First-principles data

DFT-PBE run on tetragonal ordered Mg0.5Zn0.5Se (No. 115), -0.5% biaxial strain in the (100) plane finished: average volume per atom = 25.1 Å3/atom
DFT-PBE run on B20 CoSi (P213) finished: average volume per atom = 10.9 Å3/atom
SevenNet-0+D3(BJ) (machine-learned potential) run on Cs2AgScCl6 (P4/mmm), +1.5% biaxial strain in the (001) plane finished: average volume per atom = 29.6 Å3/atom
MACE-MPA-0 (machine-learned potential) run on orthorhombic O6PbSnZr2 (No. 25) finished: average volume per atom = 15.2 Å3/atom
DFT-PBE run on CsCl-type CoFe finished: average volume per atom = 11.6 Å3/atom [measured: volume 11.66 Å³/atom (diffraction)]
DFT (LDA) run on Fe4Ni (Fmmm), -1% biaxial strain in the (001) plane finished: average volume per atom = 10.2 Å3/atom
DFT-r2SCAN run on Ti3MoAl8 (Amm2) finished: average volume per atom = 15.5 Å3/atom
optB86b-vdW run on orthorhombic ordered W0.5Mo0.5N (No. 26) finished: average volume per atom = 10.1 Å3/atom